[GFN1-xTB (tight binding)] Al5 As5 Ga1 P1 (#25): speed of sound (longitudinal, polycrystalline) = 5.253 km/s, transverse acoustic velocity vT in polycrystalline form = 2.796 km/s, Debye temperature derived from elastic moduli = 332.4 K
[LDA] S1 Se1 W1 (#164), free-standing 2D crystal, 2 ML: theoretical energy gap = 1.13 eV; vs experiment: S1 Se1 W1 (P3m1): optical gap = 1.84 eV (film, 1 layer, photoluminescence band centre)
[vdW-DF-cx] Ca5 Sr1 (#12), Ba-for-Sr substitution, substitution level 1/6: density of electronic states g(E) within roughly 0.4 eV on either side of the Fermi level = 1.124 states/eV per atom
[r2SCAN] Re1 W6 (#12), vanadium-for-W substitution (next to 2 Re and 6 W), 4.17% V substitution: unit cell dimension a = 18.08 Å, length of lattice vector b = 4.453 Å, cell length c = 2.734 Å, average bond length at the dopant site (8 nearest neighbors) = 2.705 Å, change in cell volume per atom = -0.636 %
[PBEsol] SnSeS (Imma), (110) surface, 5.3 Å film: VBM depth below vacuum = 5.68 eV
[HSE06@PBE] Al1 As2 Ga2 P1 (#44), (100)-oriented surface, 4.0 Å thick film: VBM depth below vacuum = 5.91 eV
[HSE06@PBE] alpha-PbO2-type GeO2, (001)-oriented surface, 4.8 Å thick film: theoretical energy gap = 5.30 eV; vs experiment: bulk GeO2 (rutile, P42/mnm): band gap = 4.68 eV
[PBE] Ag1 As2 Pt1 Sr2 (#187), neutral Pt-on-Ag antisite, relative to the pure elements, supercell of 24 atoms (remark: doubtful: it includes the strain energy of another functional's geometry): formation enthalpy = -0.78 eV
[PBEsol] fcc Cu, (110)-oriented surface, 8.9 Å thick film: density of electronic states g(E) within roughly 0.2 eV on either side of the Fermi level = 0.288 states/eV per atom
[PBEsol] Cl2 Li1 Na1 (#123), (110)-oriented surface, 5.4 Å thick film: electron affinity χ = 1.54 eV
[HSE03] Ba1 O6 Sr1 Ti2 (#160): theoretical energy gap = 3.55 eV; vs experiment: Ba0.5Sr0.5TiO3 (alloy, Pm-3m): optical gap = 3.96 eV (film)
[PBEsol] Ag1 Mg1 (#166), (10-10)-oriented surface, 4.3 Å thick film: mean NN distance = 2.783 Å, geometric slab thickness excluding atomic radii = 3.056 Å, smallest interatomic separation = 2.774 Å
[LDA] Hf3 N4 Zr1 (#44), Pb-for-Hf substitution (site 1 of 2), 8.33% Pb substitution: density of electronic states g(E) within roughly 0.4 eV on either side of the Fermi level = 0.253 states/eV per atom
[SevenNet-l3i5 (machine-learned potential)] MnFe2 (P-3m1): atomic volume = 11.2 Å^3/atom
[PBE] Cu1 La2 Si3 (#187): density of electronic states g(E) within roughly 0.4 eV on either side of the Fermi level = 0.518 states/eV per atom
[PBEsol] Ge1 Sn1 (#216), (110)-oriented surface, 11.0 Å thick hydrogen-passivated film: theoretical energy gap = 0.30 eV
[PBE+U] Hf1 O8 Ti3 (#21), F-for-O substitution (site 1 of 3), substitution level 1/24: theoretical largest Eg near the Fermi energy = 2.916 eV, theoretical highest occupied to lowest unoccupied eigenvalue gap = 0.000 eV
[PET-MAD-S 1.6 (machine-learned potential)] Pt3In7 (Im-3m), neutral In vacancy (7-fold site), 40-atom cell, In-rich: formation enthalpy = 1.55 eV
[MACE-MPA-0 (machine-learned potential)] In1 K1 Te2 (#140): atomic volume = 37.1 Å^3/atom; vs experiment: volume = 33.78 Å³/atom (296 K, diffraction)
[PBE] Mn1 S2 (#2) (remark: doubtful: it includes the strain energy of another functional's geometry): ΔHf = -0.58 eV per atom; vs experiment: Mn1 S2 (hauserite, Pa-3): formation enthalpy = -0.7732 eV/atom (298.15 K)
[r2SCAN] InAl4Sb5 (P1), neutral Al vacancy (site 4 of 4), 30-atom cell, from the pure elements (remark: doubtful: it includes the strain energy of another functional's geometry): formation enthalpy = 2.23 eV
[LDA] Pt1 Si2 Ti1 (#31), (100)-oriented surface, 8.0 Å thick film: density of electronic states g(E) within roughly 0.2 eV on either side of the Fermi level = 0.486 states/eV per atom
[PBE+D3(BJ)] δ-GaSe, free-standing 2D crystal, 3 ML: energy of cleavage = 0.30 J/m2
[PBEsol] L12 NbCo3 (Pm-3m), (111) surface, 8.3 Å film: mean NN distance = 2.472 Å, geometric slab thickness excluding atomic radii = 6.138 Å, smallest interatomic separation = 2.456 Å